First-principles data

According to rigid-ion Morse (force field), orthorhombic ordered Ba₀.₅Ca₀.₅TiO₃ (Amm2, #38) ((001) plane strained biaxially by +2%) (remark: doubtful) has a volume of 12.5 Å³ per atom.
According to DFT (PBEsol), Ga3AlN3P (Cm) (-2% uniaxial strain along [001]) has a volume of 13.0 Å³ per atom.
At the DFT (PBEsol) level, tetragonal ordered Mg₁.₅Cd₁.₅Sb₂ (P4̄2m, #111) shows a volume of 29.1 Å³ per atom.
Experiment gives ZrO2 (P21/c) a volume of 11.70 Å³/atom (diffraction). According to optB88-vdW, monoclinic ZrO₂ (C2/m, #12) has a volume of 15.1 Å³ per atom.